Measurements on unstrained TiAg (P4/mmm) find a volume of 17.17 Å³/atom (diffraction). Within PET-OMat-S (machine-learned potential), TiAg intermetallic (space group Pmma, orthorhombic) (-2.4% (010) biaxial strain) is found to have a cell volume per atom of 17.1 Å^3/atom.
Sc2ZnTiO6 (space group R-3) was studied in SevenNet-0 (machine-learned potential), where its incompressibility equals 142 GPa.
Within PET-OMat-S (machine-learned potential), CoPdNi<sub>4</sub> intermetallic (space group P3m1, trigonal) (-1.2% [11-20] uniaxial strain) is found to have an energy difference ΔE with respect to the unstrained lattice of 1.379 meV per atom and a tension-positive uniaxial stress of -3.189 GPa.
Nb<sub>2</sub>Mo<sub>3</sub> intermetallic (space group R-3m, rhombohedral) was studied in r2SCAN, where its frequency of the lowest Γ-point optical mode (negative values denote imaginary frequencies) equals 200.0 cm-1.
Within r2SCAN, BaCaCu2P2 (space group P-3m1) is found to have a crystal density of 4.904 g/cm^3, an average nearest-neighbor distance of 2.637 Å, a lattice parameter a of 4.096 Å, a length of lattice vector c of 8.538 Å and a mean distance d<sub>avg</sub> of the 12 nearest atoms from the Ca site of 3.045 Å.
RaSrBr4 (space group R-3m) was studied in r2SCAN (remark: without LO-TO splitting), where its top zone-centre optical mode equals 116 cm-1.
In the lab, SrFeO3 (Pm-3m) shows a saturation moment per atom of 0.7 μB (in a saturating field, 4 K, pulsed-field magnetization along [111]). cubic perovskite strontium ferrate(IV) was studied in r²SCAN+SOC, where its magnetic moment equals 0.78 Bohr magnetons per atom.
BiBa<sub>4</sub>Te<sub>2</sub>Br (space group I4/mmm, tetragonal) was studied in PET-OMat-S (machine-learned potential), where its arithmetic mean of the Voigt and Reuss shear moduli equals 14.22 GPa, its VRH-averaged elastic modulus E equals 35.80 GPa, its elastic tensor component C<sub>11</sub> equals 62.13 GPa, its elastic tensor component C<sub>12</sub> equals 8.68 GPa, its elastic tensor component C<sub>13</sub> equals 8.29 GPa and its elastic tensor component C<sub>33</sub> equals 48.92 GPa.
Within MGGAC, solid hydrogen peroxide (HO) (space group P4<sub>1</sub>2<sub>1</sub>2, tetragonal) (under an applied pressure of 8 GPa) is found to have a calculated smallest direct gap of 6.144 eV.
In experiments on unstrained La2O3 (Ia-3), the volume is 18.62 Å³/atom (diffraction). Within PBEsol, hexagonal La2O3 (space group P-3m1) (+1.5% uniaxial strain along [1-100]) is found to have a cell volume per atom of 16.0 Å^3/atom.
Within r2SCAN, barium tin sulfide (Ba<sub>3</sub>SnS<sub>4</sub>) (space group Pmm2, orthorhombic) (under an applied pressure of 6 GPa) (remark: without LO-TO splitting) is found to have a top zone-centre optical mode of 285 cm-1.
Within WC, MgNi<sub>2</sub>In intermetallic (space group P6<sub>3</sub>/mmc, hexagonal) (remark: doubtful: it includes the strain energy of another functional's geometry) is found to have an energy difference ΔE with respect to the Fm-3m phase of 27.07 meV per atom.
Cu<sub>3</sub>Mg<sub>2</sub>S<sub>4</sub>Te (space group R3m, rhombohedral) was studied in PET-OMat-S (machine-learned potential), where its cell volume per atom equals 21.3 Å^3/atom.
AlB<sub>2</sub>P<sub>2</sub>As (space group Imm2, orthorhombic) (-0.5% (100) biaxial strain) was studied in HSE06, where its lattice parameter a equals 3.421 Å, its b equals 3.420 Å, its length of lattice vector c equals 15.15 Å, its crystal density equals 3.476 g/cm^3, its average nearest-neighbor distance equals 2.076 Å and its shortest P–neighbor distance in the first coordination shell equals 2.020 Å.
Within PET-MAD-S 1.6 (machine-learned potential), Cd2Pb2SeS3 (space group C2) (on the lattice of Cd2Hg2SeS3) (remark: without LO-TO splitting) is found to have a top zone-centre optical mode of 340 cm-1.
MgIr<sub>3</sub> intermetallic (space group Imm2, orthorhombic) was studied in MACE-MPA-0 (machine-learned potential), where its cell volume per atom equals 14.7 Å^3/atom.